First-principles data

Task: estimate the PET-OMat-S (machine-learned potential) result for diplatinum silicide [No. 139] (at 2 GPa).
Answer: atomic volume 15.6 A^3/atom
In experiments on Pt2Si (I4/mmm) at ambient pressure, the volume is 15.49 Å³/atom (diffraction).

Task: estimate the BKS (force field) result for beta-cristobalite silica [No. 122] (remark: doubtful).
Answer: atomic volume 16.9 A^3/atom
Measurements on SiO2 (P3221) find a volume of 12.56 Å³/atom (diffraction).

Task: estimate the optB88-vdW result for PbTiO3 [P4mm] (+3% biaxial strain in the (001) plane).
Answer: atomic volume 12.9 A^3/atom
Measurements on unstrained PbTiO3 (P4mm) find a volume of 12.63 Å³/atom (diffraction).

Task: estimate the PET-OMAD-S (machine-learned potential) result for fcc hafnium.
Answer: atomic volume 21.6 A^3/atom
When Hf (P63/mmc) is measured, the volume is 22.35 Å³/atom (diffraction).

Task: estimate the GGA-PBE result for cubic lithium bismuthide.
Answer: atomic volume 19.1 A^3/atom

Q: What does MACE-MPA-0 (machine-learned potential) give for TaRhCoAl [No. 99]?
A: The atomic volume is 13.9 A^3/atom.

Q: What does revPBE+D3(BJ) give for NaAu2 [Fd-3m]?
A: The atomic volume is 19.6 A^3/atom.
In experiments on it, the volume is 20.16 Å³/atom (diffraction).

Task: estimate the GGA-PBEsol result for Cu [Fm-3m] (-1.6% biaxial strain in the (001) plane).
Answer: atomic volume 11.2 A^3/atom
As measured, unstrained Cu (Fm-3m) has a volume of 11.81 Å³/atom (diffraction).

Q: What does PET-MAD-S 1.6 (machine-learned potential) give for 3R-copper indium oxide?
A: The atomic volume is 13.7 A^3/atom.
Measurements on it find a volume of 13.60 Å³/atom (diffraction).

Q: What does DFT-LDA give for In2BP2As [No. 119]?
A: The atomic volume is 20.2 A^3/atom.

Task: estimate the GGA-PBEsol result for GePbC2 [P-4m2].
Answer: atomic volume 14.7 A^3/atom

Task: estimate the GGA-PBEsol result for AlB2P2As [No. 119] (+1% uniaxial strain along [001]).
Answer: atomic volume 15.1 A^3/atom

Q: What does GGA-PBEsol give for B8PN7 [P3m1]?
A: The atomic volume is 6.6 A^3/atom.

Task: estimate the rSCAN result for Li2PtAl [No. 216].
Answer: atomic volume 13.7 A^3/atom
In the lab, it shows a volume of 13.47 Å³/atom (diffraction).

Q: What does MEAM (force field) give for rock-salt TiN [Fm-3m] (+0.5% biaxial strain in the (110) plane)?
A: The atomic volume is 9.7 A^3/atom.
In experiments on unstrained TiN (Fm-3m), the volume is 9.51 Å³/atom (diffraction).

Q: What does DFT-LDA give for magnesium silicide [No. 225] (-1.6% biaxial strain in the (001) plane)?
A: The atomic volume is 19.9 A^3/atom.
As measured, unstrained Mg2Si (Fm-3m) has a volume of 21.22 Å³/atom (diffraction).

Task: estimate the r²SCAN result for CaCd2Sb2 [No. 164].
Answer: atomic volume 29.0 A^3/atom
Experimentally, it has a volume of 28.44 Å³/atom (diffraction).

Q: What does PET-MAD-S 1.6 (machine-learned potential) give for rutile-type ruthenium dioxide?
A: The atomic volume is 10.4 A^3/atom.
In experiments on it, the volume is 10.45 Å³/atom (diffraction).

Q: What does DFT-LDA give for CSi7 [P-4m2]?
A: The atomic volume is 16.9 A^3/atom.

Q: What does AM05 give for NaCl-type yttrium monoselenide?
A: The atomic volume is 23.4 A^3/atom.
Measurements on it find a volume of 23.19 Å³/atom (diffraction).

Q: What does SCAN give for PdSe [P42/mmc]?
A: The atomic volume is 21.5 A^3/atom.
In experiments on PdSe (P42/mbc), the volume is 19.50 Å³/atom (153 K, diffraction).

Task: estimate the spline MEAM (force field) result for molybdenum (at 2.5 GPa).
Answer: atomic volume 15.7 A^3/atom
Experimentally, Mo (Im-3m) at ambient pressure has a volume of 15.57 Å³/atom (diffraction).

Task: estimate the PET-OMat-S (machine-learned potential) result for hexagonal Na3Sb [P63/mmc] (-2% biaxial strain in the (0001) plane).
Answer: atomic volume 28.8 A^3/atom
Experiment gives unstrained Na3Sb (P63/mmc) a volume of 29.48 Å³/atom (diffraction).

Task: estimate the r²SCAN result for β-LiAl [Fd-3m] (-3% uniaxial strain along [111]).
Answer: atomic volume 15.5 A^3/atom